Relaxed structures from a DFT study of Mg on Ti's site in BaTiO3 (R3m)

They can include metastable forms and reference structures, such as a clean host or a free molecule. Learned potentials proposed many of the starting structures, and made any amorphous part.

A periodic cell (12 Ba, 1 Mg, 36 O and 11 Ti atoms, charge -1, net moment 1 μB), relaxed in HSE06 with forces of up to 0.12 eV/Å left:
60
Lattice="-5.6797 6.5584 -4.6628 2.8399 8.198 4.6628 5.6797 6.5584 -4.6628" pbc="T T T"
Ba -0.011 9.817 -6.967
O 1.448 12.26 -6.969
O -2.843 9.773 -6.899
O 2.86 9.788 -6.884
O 1.472 17.266 -6.904
Mg -0.076 13.151 -5.772
Ba 0.041 6.571 -4.66
O -2.802 6.53 -4.57
O 2.831 6.511 -4.579
O 4.282 9.046 -4.586
Ba 2.86 11.451 -4.625
O 1.493 13.962 -4.569
O -1.392 9.027 -4.54
O 1.402 9.024 -4.544
O -0.004 11.387 -4.513
O 4.221 13.976 -4.55
O 2.835 16.387 -4.547
Ti 5.669 9.731 -3.551
Ti 0.031 9.833 -3.569
Ti 2.833 14.757 -3.614
O 4.176 5.673 -2.343
Ba -2.826 8.23 -2.348
Ba 2.842 8.193 -2.324
O 5.671 8.323 -2.338
O 4.216 10.704 -2.251
Ba 0.004 13.104 -2.345
Ba 5.675 13.118 -2.34
O -1.454 5.755 -2.229
O 1.346 5.752 -2.239
O -0.014 8.15 -2.2
O -1.456 10.694 -2.172
O 1.445 10.66 -2.217
O -2.836 13.095 -2.196
O 2.827 13.094 -2.23
O -1.382 15.587 -2.207
O 1.395 15.596 -2.23
O 4.296 15.607 -2.218
Ti -2.875 11.483 -1.26
Ti 0.011 16.39 -1.267
Ti 5.687 16.401 -1.281
Ti 0.007 6.505 -1.222
Ti 2.897 11.512 -1.236
Ba 0.006 0.019 -0.002
Ba 2.835 4.908 -0.016
Ba 0.008 9.833 -0.017
Ba 5.663 9.844 -0.017
O 1.4 2.497 0.074
O -0.017 4.957 0.064
O 1.437 7.395 0.113
O 4.183 7.413 0.14
O 2.829 9.795 0.121
O 1.398 12.308 0.087
O 4.23 12.273 0.062
O 7.059 12.289 0.072
O -1.403 12.381 0.204
Ti 2.83 8.197 1.069
Ti 0.086 13.139 1.054
Ti 5.779 13.163 1.11
Ba 2.871 11.474 2.329
O 1.395 9.03 2.452

A periodic cell (12 Ba, 1 Mg, 36 O and 11 Ti atoms, charge +2), relaxed in HSE06 with forces of up to 0.16 eV/Å left:
60
Lattice="-5.6797 6.5584 -4.6628 2.8399 8.198 4.6628 5.6797 6.5584 -4.6628" pbc="T T T"
O 0.104 14.812 -7.08
O 2.842 9.882 -6.906
Mg -0.152 13.349 -5.797
O 0.501 11.529 -5.353
O -1.04 9.776 -4.693
Ba 0.042 16.431 -4.711
O 2.852 6.52 -4.633
O -4.179 9.076 -4.637
O 4.377 9.059 -4.608
Ba 2.997 11.432 -4.582
O 1.483 13.977 -4.605
O 4.237 13.976 -4.598
O 2.831 16.344 -4.588
O -2.817 6.612 -4.502
O 1.514 8.987 -4.462
O -0.464 11.118 -4.445
Ti 2.833 14.712 -3.653
Ti 5.739 9.695 -3.561
Ti 0.334 9.648 -3.236
Ba 2.841 17.925 -2.514
O 4.171 5.715 -2.394
O 1.292 5.791 -2.289
Ba 2.961 8.131 -2.334
O -0.04 8.186 -2.288
Ba -2.795 8.287 -2.32
O -4.19 10.701 -2.312
O 1.454 10.665 -2.265
O 4.278 10.663 -2.277
O -2.832 13.097 -2.258
Ba 0.005 13.127 -2.337
O 2.863 13.083 -2.277
Ba 5.71 13.147 -2.348
O -1.422 15.571 -2.281
O -1.521 5.778 -2.236
O 1.375 15.618 -2.164
O 4.327 15.641 -2.226
O -1.414 10.696 -2.132
Ti -0.131 16.374 -1.37
Ti -2.848 11.494 -1.334
Ti 5.693 16.415 -1.288
Ti -0.04 6.423 -1.203
Ti 3.041 11.54 -1.216
Ba 2.652 5.005 -0.082
Ba 2.93 14.738 -0.059
O -0.002 4.992 -0.008
Ba -0.024 9.848 0.044
O 1.431 12.33 0.017
O 4.223 12.275 -0.007
O 7.068 12.301 0.029
O 1.409 7.446 0.052
O 4.169 7.42 0.116
O 2.834 9.824 0.056
O -1.359 12.457 0.197
Ti 2.792 8.232 1.009
Ti 0.18 13.091 0.992
Ti 5.833 13.18 1.093
O 5.637 11.414 2.35
Ba 2.857 11.475 2.294
O 1.402 9.077 2.409
Ba 2.837 8.189 4.591

A periodic cell (12 Ba, 1 Mg, 36 O and 11 Ti atoms, charge +1, net moment 1 μB), relaxed in HSE06 with forces of up to 0.18 eV/Å left:
60
Lattice="-5.6797 6.5584 -4.6628 2.8399 8.198 4.6628 5.6797 6.5584 -4.6628" pbc="T T T"
O 0.083 14.858 -7.052
O -2.842 9.79 -6.922
O 2.845 9.835 -6.918
Mg -0.197 13.443 -5.778
O 0.746 11.699 -5.715
O -0.002 11.509 -4.658
O 2.825 6.544 -4.599
O 1.389 9.036 -4.588
O -1.415 9.058 -4.619
O 4.334 9.062 -4.59
Ba 3.041 11.415 -4.567
O 1.457 13.998 -4.571
O 4.224 13.958 -4.608
O 2.857 16.356 -4.605
O -2.889 6.512 -4.496
Ti 2.839 14.704 -3.652
Ti 5.74 9.71 -3.553
Ti 2.989 5.028 -3.533
Ti 0.11 9.645 -3.4
O 4.165 5.754 -2.354
O 1.36 10.641 -2.361
Ba 2.823 17.87 -2.448
Ba 0.054 3.285 -2.325
O -1.522 5.725 -2.258
O 1.334 5.768 -2.272
Ba -2.778 8.216 -2.35
O -0.013 8.203 -2.313
Ba 2.856 8.219 -2.331
O -4.191 10.718 -2.267
O -1.429 10.727 -2.293
O 4.244 10.677 -2.256
O 2.848 13.083 -2.278
Ba 0.006 13.176 -2.299
Ba 5.727 13.151 -2.33
O -2.84 13.101 -2.224
O 1.364 15.588 -2.218
O 4.316 15.607 -2.239
Ti -2.82 11.493 -1.302
Ti 5.677 16.414 -1.294
Ti 2.998 11.55 -1.213
Ti 0.07 16.468 -1.224
Ti 0.094 6.466 -1.116
Ba -2.807 14.759 -0.055
O 1.428 2.519 0.047
Ba 2.829 4.939 -0.003
O 0.036 4.98 0.022
O 1.368 7.396 0.02
Ba -0.001 9.828 -0.014
Ba 5.717 9.917 0.006
O 1.42 12.298 0.007
O 4.202 12.267 0
Ba 2.883 14.751 -0.019
O 4.137 7.467 0.131
O 2.793 9.827 0.073
O 7.054 12.324 0.067
O -1.385 12.362 0.188
Ti 0.187 13.047 1.03
Ti 2.888 8.31 1.127
O 4.231 9.044 2.395
O 1.382 9.052 2.421

A periodic cell (12 Ba, 1 Mg, 36 O and 11 Ti atoms), relaxed in DD-RSH-CAM:
60
Lattice="-5.6797 6.5584 -4.6628 2.8399 8.198 4.6628 5.6797 6.5584 -4.6628" pbc="T T T"
Ba -0.01 9.85 -6.995
O 1.462 12.343 -6.993
O -2.826 9.769 -6.871
O 2.819 9.815 -6.912
Mg -0.04 13.003 -5.676
Ba 0.017 6.574 -4.673
O 4.347 9.065 -4.711
Ba -2.797 11.491 -4.698
O -2.815 6.533 -4.563
O 2.824 6.506 -4.59
O -4.228 8.993 -4.584
Ba 2.785 11.503 -4.649
O 4.231 13.973 -4.563
O 2.853 16.371 -4.557
O -1.364 9.028 -4.526
O 1.409 9.025 -4.549
O 0.017 11.378 -4.508
O 1.491 13.997 -4.539
Ba 0.041 16.431 -4.533
Ti 5.727 9.866 -3.826
Ti 0.017 9.815 -3.575
Ti 2.854 14.772 -3.614
Ti -3.007 5.036 -3.481
O 4.165 5.706 -2.356
Ba -2.818 8.236 -2.323
Ba 2.769 8.153 -2.335
O -4.114 10.737 -2.299
Ba -0.015 13.126 -2.318
Ba 5.68 13.131 -2.309
O 1.337 5.745 -2.248
O -1.401 5.761 -2.227
O -0.02 8.158 -2.219
O 5.368 8.76 -2.232
O 4.631 10.023 -2.218
O 1.545 10.63 -2.202
O -1.404 10.699 -2.199
O 2.917 12.969 -2.238
O -2.822 13.126 -2.21
O -1.359 15.602 -2.203
O 1.42 15.579 -2.205
O 4.292 15.607 -2.228
Ti -0.029 6.547 -1.286
Ti -2.831 11.493 -1.299
Ti 0.018 16.371 -1.251
Ti 5.672 16.422 -1.305
Ti 2.67 11.586 -1.01
Ba -0.023 9.838 -0.001
O 4.251 12.218 0.024
O 1.436 12.302 0.048
O -0.02 4.957 0.075
O 1.452 7.395 0.101
O 4.181 7.405 0.139
O 2.828 9.815 0.122
O 7.063 12.309 0.075
O -1.374 12.354 0.112
Ti 2.825 8.181 1.049
Ti 5.785 13.177 1.111
Ba 2.855 11.481 2.268
O 1.353 9.033 2.424
Ba 2.813 8.181 4.62

A periodic cell (12 Ba, 1 Mg, 36 O and 11 Ti atoms, charge -2), relaxed in DD-RSH-CAM with forces of up to 0.18 eV/Å left:
60
Lattice="-5.6797 6.5584 -4.6628 2.8399 8.198 4.6628 5.6797 6.5584 -4.6628" pbc="T T T"
Ba 0.006 13.127 -9.29
Ba -0.003 9.872 -6.988
O 1.528 12.236 -7.011
O -2.845 9.771 -6.892
O 2.848 9.774 -6.894
O 1.476 17.265 -6.895
Mg 0.001 13.116 -5.834
Ba 2.846 11.475 -4.661
O -2.821 6.521 -4.58
Ba 0.004 6.547 -4.646
O 2.828 6.519 -4.578
O 4.282 9.06 -4.582
O -1.39 9.016 -4.537
O 1.397 9.018 -4.541
O 0.006 11.372 -4.514
O 1.495 13.993 -4.526
O 4.219 13.982 -4.54
O 2.845 16.391 -4.543
Ti 0.019 9.818 -3.577
Ti 2.836 14.772 -3.601
Ti 5.662 9.753 -3.544
O 4.155 5.673 -2.348
Ba -2.856 8.187 -2.337
Ba 2.85 8.207 -2.324
O 5.675 8.33 -2.348
Ba 0.008 13.108 -2.327
Ba 5.671 13.101 -2.337
O -1.367 5.761 -2.228
O 1.37 5.758 -2.23
O 0.002 8.156 -2.197
O -1.461 10.673 -2.216
O 1.453 10.672 -2.218
O 4.218 10.707 -2.239
O -2.829 13.085 -2.2
O 2.831 13.099 -2.223
O -1.383 15.587 -2.199
O 1.392 15.61 -2.214
O 4.294 15.611 -2.21
Ti -2.837 11.477 -1.264
Ti 0.002 16.393 -1.267
Ti 5.679 16.391 -1.269
Ti 0.003 6.502 -1.233
Ti 2.84 11.538 -1.206
Ba 2.84 4.909 -0.02
Ba 0.023 9.844 -0.019
Ba 5.666 9.855 -0.026
O 1.396 2.505 0.079
O -0.003 4.958 0.073
O 1.46 7.4 0.13
O 4.19 7.415 0.141
O 2.841 9.785 0.129
O -1.376 12.303 0.08
O 1.43 12.293 0.074
O 4.25 12.286 0.074
O 7.061 12.304 0.075
Ti 2.845 8.186 1.071
Ti -0.082 13.161 1.111
Ti 5.763 13.166 1.108
Ba 2.843 11.485 2.316
O 1.383 9.03 2.469

A periodic cell (12 Ba, 1 Mg, 36 O and 11 Ti atoms, charge -1, net moment 1 μB), relaxed in DD-RSH-CAM:
60
Lattice="-5.6797 6.5584 -4.6628 2.8399 8.198 4.6628 5.6797 6.5584 -4.6628" pbc="T T T"
Ba -0.009 9.817 -6.971
O -2.84 9.767 -6.895
O 2.86 9.785 -6.883
O 1.452 12.278 -6.949
O 1.476 17.269 -6.9
Mg -0.092 13.168 -5.761
Ba 0.041 6.567 -4.663
O -2.805 6.522 -4.568
O 2.833 6.505 -4.577
O 4.286 9.048 -4.584
Ba 2.86 11.451 -4.62
O 1.496 13.976 -4.558
O -1.384 9.025 -4.537
O 1.401 9.021 -4.542
O -0.005 11.377 -4.507
O 4.216 13.978 -4.546
O 2.835 16.382 -4.545
Ti 5.671 9.734 -3.555
Ti 0.032 9.829 -3.571
Ti 2.832 14.759 -3.613
O 4.169 5.668 -2.353
Ba 0.003 13.103 -2.355
Ba -2.822 8.235 -2.349
Ba 2.836 8.193 -2.328
O 5.667 8.338 -2.348
O 4.209 10.706 -2.251
Ba 5.674 13.115 -2.345
O -1.455 5.754 -2.227
O 1.336 5.752 -2.235
O -0.016 8.139 -2.196
O -1.464 10.69 -2.178
O 1.451 10.663 -2.213
O -2.837 13.091 -2.193
O 2.83 13.088 -2.228
O -1.376 15.59 -2.202
O 1.395 15.602 -2.224
O 4.306 15.612 -2.213
Ti -2.869 11.485 -1.264
Ti 0.013 16.389 -1.269
Ti 5.692 16.406 -1.281
Ti -0.005 6.499 -1.227
Ti 2.897 11.517 -1.237
Ba 0.006 0.017 -0.005
Ba 2.834 4.908 -0.019
Ba 0.004 9.831 -0.026
Ba 5.664 9.847 -0.021
O 1.396 2.498 0.078
O -0.018 4.955 0.062
O 1.44 7.399 0.117
O 4.172 7.419 0.142
O 2.829 9.789 0.124
O 1.403 12.309 0.087
O 4.236 12.27 0.059
O 7.061 12.292 0.074
O -1.384 12.377 0.191
Ti 0.088 13.126 1.038
Ti 2.822 8.199 1.068
Ti 5.782 13.16 1.103
Ba 2.872 11.474 2.328
O 1.393 9.031 2.454

A periodic cell (12 Ba, 1 Mg, 36 O and 11 Ti atoms, charge +2), relaxed in DD-RSH-CAM with forces of up to 0.16 eV/Å left:
60
Lattice="-5.6797 6.5584 -4.6628 2.8399 8.198 4.6628 5.6797 6.5584 -4.6628" pbc="T T T"
O 0.1 14.823 -7.078
O 2.862 9.857 -6.895
Mg -0.164 13.368 -5.794
O 0.479 11.552 -5.347
O -1.014 9.845 -4.671
O -4.183 9.067 -4.636
O 4.385 9.056 -4.603
Ba 2.986 11.429 -4.594
O 1.479 13.994 -4.59
O 4.226 13.975 -4.608
O 2.819 16.34 -4.578
O -2.801 6.609 -4.513
O 1.516 8.981 -4.458
O -0.446 11.139 -4.407
Ti 2.836 14.715 -3.655
Ti 5.744 9.693 -3.561
Ti 0.352 9.633 -3.238
Ba 2.836 17.933 -2.505
O 4.151 5.714 -2.406
Ba 5.71 13.152 -2.364
O 1.283 5.792 -2.29
Ba 2.964 8.126 -2.337
O -0.042 8.179 -2.299
Ba -2.791 8.29 -2.316
O -4.194 10.69 -2.318
O 1.459 10.654 -2.265
O 4.277 10.665 -2.282
O -2.836 13.088 -2.251
Ba 0 13.117 -2.342
O 2.867 13.072 -2.282
O -1.432 15.561 -2.284
O -0.053 17.961 -2.304
O -1.513 5.782 -2.244
O 1.361 15.62 -2.154
O 4.33 15.643 -2.22
O -1.431 10.698 -2.102
Ti -0.151 16.363 -1.382
Ti -2.867 11.49 -1.335
Ti 5.705 16.418 -1.293
Ti -0.035 6.427 -1.204
Ti 3.034 11.535 -1.227
Ba 2.664 5.005 -0.092
Ba 2.942 14.729 -0.077
O -0.004 4.994 -0.02
O 1.411 7.441 0.046
Ba -0.028 9.847 0.048
Ba 5.716 9.88 -0.04
O 1.444 12.331 0.006
O 4.228 12.268 -0.015
O 7.068 12.297 0.027
O 5.692 14.7 0.032
O 4.158 7.427 0.111
O 2.834 9.82 0.059
O -1.335 12.474 0.233
Ti 2.786 8.233 1.003
Ti 0.207 13.106 0.981
Ti 5.83 13.169 1.081
Ba 2.857 11.474 2.29
O 1.403 9.073 2.412
Ba 2.835 8.183 4.592

A periodic cell (12 Ba, 1 Mg, 36 O and 11 Ti atoms, charge +1, net moment 1 μB), relaxed in DD-RSH-CAM with forces of up to 0.16 eV/Å left:
60
Lattice="-5.6797 6.5584 -4.6628 2.8399 8.198 4.6628 5.6797 6.5584 -4.6628" pbc="T T T"
O -2.839 9.788 -6.918
O 2.848 9.827 -6.921
Mg -0.2 13.462 -5.774
O 0.702 11.712 -5.667
O 2.83 6.543 -4.605
O 1.385 9.039 -4.589
O -1.419 9.054 -4.619
O 4.337 9.067 -4.596
Ba 3.033 11.416 -4.577
O -0.024 11.505 -4.62
O 1.467 14.009 -4.565
O 4.221 13.959 -4.609
O 2.864 16.356 -4.596
O -2.884 6.496 -4.491
Ti 2.841 14.71 -3.659
Ti 5.733 9.709 -3.554
Ti 2.995 5.038 -3.538
Ti 0.104 9.641 -3.403
O 4.161 5.761 -2.355
Ba -2.782 8.22 -2.357
O 5.754 8.305 -2.386
O 1.357 10.628 -2.363
Ba 2.825 17.872 -2.45
Ba 0.057 3.287 -2.329
O -1.514 5.717 -2.266
O 1.333 5.768 -2.269
O -0.015 8.197 -2.31
Ba 2.849 8.228 -2.341
O -4.192 10.717 -2.269
O -1.44 10.717 -2.276
O 4.234 10.686 -2.257
O 2.848 13.082 -2.277
Ba 5.73 13.148 -2.335
Ba 0.007 13.171 -2.302
O -2.832 13.09 -2.22
O 1.359 15.593 -2.213
O 4.328 15.616 -2.243
Ti -2.829 11.486 -1.307
Ti 5.685 16.407 -1.299
Ti 2.994 11.554 -1.213
Ti 0.067 16.473 -1.229
Ti 0.093 6.463 -1.12
Ba -2.806 14.757 -0.062
O 1.421 2.517 0.048
Ba 2.826 4.935 -0.003
O 0.034 4.977 0.019
O 1.374 7.392 0.024
Ba 0.011 9.826 -0.024
Ba 5.725 9.919 0.001
O 1.433 12.293 0.001
O 4.204 12.27 -0.008
Ba 2.887 14.766 -0.02
O 4.136 7.469 0.133
O 2.804 9.821 0.081
O 7.054 12.329 0.073
O -1.371 12.357 0.195
Ti 0.2 13.039 1.015
Ti 2.888 8.312 1.116
O 4.237 9.043 2.398
O 1.388 9.051 2.416

A periodic cell (12 Ba, 36 O and 12 Ti atoms), relaxed in HSE06 with forces of up to 0.12 eV/Å left:
60
Lattice="-5.6797 6.5584 -4.6628 2.8399 8.198 4.6628 5.6797 6.5584 -4.6628" pbc="T T T"
Ba 0.012 13.094 -9.305
Ba 0.015 9.814 -6.974
O -2.828 9.802 -6.869
O 2.85 9.805 -6.864
O -1.375 12.33 -6.876
O 1.399 12.338 -6.876
O 1.469 17.263 -6.879
Ti 0.01 12.967 -5.824
Ba 0.017 16.392 -4.663
Ba 0.014 6.54 -4.643
Ba -2.826 11.451 -4.641
Ba 2.852 11.458 -4.646
O 0.014 11.552 -4.611
O 1.47 13.982 -4.552
O -2.826 6.526 -4.534
O 2.849 6.522 -4.534
O -1.371 9.057 -4.542
O 1.4 9.058 -4.54
O 4.304 9.055 -4.546
O 4.24 13.986 -4.549
O 2.855 16.373 -4.538
O 1.395 18.88 -4.534
Ti 2.857 14.768 -3.602
Ti 0.022 9.688 -3.482
Ti 5.694 9.689 -3.495
Ba 0.012 3.253 -2.314
Ba -2.826 8.176 -2.312
Ba 2.859 8.17 -2.313
O 0.016 8.272 -2.273
O 5.692 8.276 -2.284
Ba 0.018 13.115 -2.333
Ba 5.696 13.12 -2.329
O -1.368 5.777 -2.21
O 1.397 5.775 -2.211
O -1.441 10.707 -2.215
O 1.468 10.697 -2.217
O 4.235 10.705 -2.221
O -2.821 13.093 -2.205
O 2.852 13.089 -2.203
O -1.373 15.597 -2.202
O 1.398 15.601 -2.204
O 4.304 15.597 -2.2
Ti -2.825 11.482 -1.269
Ti 2.855 11.482 -1.271
Ti 0.019 16.394 -1.266
Ti 5.7 16.394 -1.264
Ti 0.015 6.406 -1.157
Ba 0.016 9.839 0.009
O 1.395 2.499 0.117
O 0.011 4.988 0.058
O 1.472 7.423 0.116
O 4.24 7.425 0.11
O 2.855 9.81 0.125
O -1.371 12.322 0.13
O 1.398 12.322 0.129
O 4.305 12.317 0.128
Ti 2.86 8.201 1.064
Ti 0.015 13.115 1.067
Ti 5.693 13.114 1.062
O 1.396 9.044 2.462

A periodic cell (12 Ba, 1 Mg, 36 O and 11 Ti atoms), relaxed in r2SCAN with forces of up to 0.49 eV/Å left:
60
Lattice="-5.6797 6.5584 -4.6628 2.8399 8.198 4.6628 5.6797 6.5584 -4.6628" pbc="T T T"
Ba 0.008 9.851 -6.975
O 1.44 12.365 -6.996
O -2.819 9.804 -6.89
O 2.823 9.839 -6.927
Mg -0.033 13.054 -5.678
Ba 0.018 6.558 -4.657
O 4.334 9.06 -4.693
Ba -2.796 11.504 -4.669
O -2.814 6.544 -4.588
O 2.825 6.528 -4.602
O -4.215 8.985 -4.593
O -1.383 9.019 -4.559
O 1.423 9.015 -4.582
Ba 2.794 11.5 -4.647
O 1.476 13.999 -4.57
O 4.252 13.962 -4.596
O 2.856 16.386 -4.575
O 1.402 18.858 -4.595
O 0.013 11.395 -4.536
Ba 0.044 16.428 -4.513
Ti 5.751 9.878 -3.79
Ti 2.851 14.749 -3.576
Ti -2.987 5.019 -3.458
Ti 2.936 4.975 -3.505
Ti 0.019 9.838 -3.541
O 4.197 5.731 -2.351
O 1.359 5.723 -2.267
Ba 2.742 8.135 -2.316
Ba -2.825 8.23 -2.305
O -4.148 10.717 -2.316
O 2.915 12.993 -2.281
Ba -0.005 13.118 -2.317
Ba 5.68 13.125 -2.289
O 4.286 15.593 -2.251
O -1.413 5.752 -2.25
O -0.026 8.17 -2.245
O 5.369 8.71 -2.211
O 4.609 10.004 -2.186
O 1.522 10.619 -2.244
O -1.398 10.685 -2.224
O -2.828 13.136 -2.222
O -1.374 15.602 -2.223
O 1.443 15.57 -2.227
Ti -0.029 6.564 -1.251
Ti -2.844 11.484 -1.254
Ti 5.663 16.412 -1.26
Ti 0.035 16.367 -1.217
Ti 2.695 11.567 -1.008
Ba -0.02 9.844 0.023
O 4.25 12.216 -0.004
O 1.429 12.308 0.039
Ba 8.492 14.745 -0.028
O -0.026 4.968 0.076
O 1.428 7.386 0.083
O 4.194 7.41 0.129
O 2.817 9.833 0.099
O -1.387 12.344 0.087
Ti 2.828 8.182 1.086
Ba 2.844 11.484 2.294
O 1.373 9.029 2.414

A periodic cell (12 Ba, 36 O and 12 Ti atoms), relaxed in DD-RSH-CAM with forces of up to 0.18 eV/Å left:
60
Lattice="-5.6797 6.5584 -4.6628 2.8399 8.198 4.6628 5.6797 6.5584 -4.6628" pbc="T T T"
Ba 0.019 9.814 -6.972
O -2.827 9.794 -6.863
O 2.851 9.794 -6.865
O -1.367 12.344 -6.874
O 1.399 12.343 -6.877
O 1.477 17.264 -6.88
Ti 0.016 12.971 -5.829
Ba -2.824 11.452 -4.65
Ba 0.014 16.399 -4.669
O 4.304 9.057 -4.55
Ba 2.849 11.457 -4.649
O 0.018 11.569 -4.62
O 1.476 13.993 -4.551
O -2.819 6.519 -4.533
O 2.85 6.512 -4.533
O -1.369 9.063 -4.544
O 1.389 9.062 -4.539
O 4.232 13.99 -4.548
O 2.855 16.37 -4.538
O 1.389 18.885 -4.53
Ti 2.856 14.771 -3.607
Ti 0.02 9.683 -3.485
Ti 5.69 9.692 -3.507
Ba 0.015 3.256 -2.316
Ba -2.829 8.173 -2.318
Ba 2.856 8.177 -2.317
O 0.015 8.277 -2.284
O 5.693 8.284 -2.29
Ba 0.021 13.114 -2.334
Ba 5.694 13.115 -2.34
O -1.364 5.783 -2.203
O 1.394 5.78 -2.209
O -1.446 10.707 -2.223
O 1.466 10.699 -2.222
O 4.228 10.707 -2.22
O -2.821 13.087 -2.21
O 2.85 13.081 -2.199
O -1.367 15.598 -2.202
O 1.395 15.605 -2.203
O 4.307 15.598 -2.202
Ti -2.822 11.482 -1.276
Ti 2.86 11.483 -1.274
Ti 0.017 16.392 -1.27
Ti 5.693 16.39 -1.268
Ti 0.017 6.407 -1.162
O 0.008 4.995 0.048
Ba 0.02 9.832 -0.001
Ba -2.818 14.732 0.013
Ba 2.854 14.734 0.013
O 1.389 2.504 0.12
O 1.481 7.425 0.117
O 4.239 7.432 0.108
O 2.856 9.807 0.133
O -1.365 12.319 0.133
O 1.392 12.323 0.135
O 4.312 12.322 0.132
Ti 2.863 8.199 1.055
Ti 0.014 13.113 1.064
Ti 5.696 13.115 1.062
O 1.388 9.048 2.464

A periodic cell (12 Ba, 1 Mg, 36 O and 11 Ti atoms, charge -1, net moment 1 μB), relaxed in DD-RSH-CAM with forces of up to 0.21 eV/Å left:
60
Lattice="-5.6797 6.5584 -4.6628 2.8399 8.198 4.6628 5.6797 6.5584 -4.6628" pbc="T T T"
Ba -0.005 9.859 -7.003
O 1.511 12.26 -7.019
O -2.867 9.749 -6.862
O 2.843 9.789 -6.896
O 1.468 17.26 -6.894
Mg -0.005 13.023 -5.753
Ba -2.83 11.464 -4.693
Ba 2.807 11.494 -4.669
O -2.818 6.523 -4.587
O 2.827 6.518 -4.58
O 4.269 9.072 -4.573
O 4.237 13.976 -4.553
O 2.845 16.376 -4.551
O -1.395 9.014 -4.534
O 1.384 9.017 -4.548
O 0.002 11.371 -4.523
O 1.508 13.982 -4.517
Ti 0.006 9.809 -3.592
Ti 5.617 9.919 -3.621
Ti 2.851 14.772 -3.609
O 4.149 5.656 -2.341
Ba -2.827 8.201 -2.329
Ba 2.821 8.197 -2.34
O 5.68 8.243 -2.29
Ba 0.011 13.097 -2.328
Ba 5.673 13.126 -2.316
O -1.369 5.771 -2.221
O 1.356 5.765 -2.225
O 0.002 8.166 -2.21
O 4.276 10.618 -2.241
O -1.461 10.671 -2.218
O 1.477 10.658 -2.218
O -2.834 13.08 -2.214
O 2.867 13.057 -2.229
O -1.382 15.576 -2.196
O 1.392 15.598 -2.214
O 4.291 15.607 -2.216
Ti -0.006 6.562 -1.27
Ti -2.843 11.474 -1.277
Ti 0.007 16.357 -1.262
Ti 5.676 16.406 -1.282
Ti 2.83 11.525 -1.195
Ba 0.018 9.863 -0.009
Ba 5.68 9.88 0.024
Ba 2.846 14.724 -0.003
Ba 8.503 14.754 -0.014
O -0.009 4.921 0.089
O 1.457 7.391 0.118
O 4.199 7.419 0.115
O 2.842 9.779 0.127
O -1.374 12.317 0.077
O 1.439 12.286 0.057
O 4.264 12.267 0.073
O 7.061 12.298 0.082
O 1.34 2.458 0.176
Ti 2.849 8.181 1.053
Ti -0.096 13.174 1.109
Ti 5.764 13.172 1.109
Ba 2.843 11.484 2.288
O 1.374 9.039 2.458
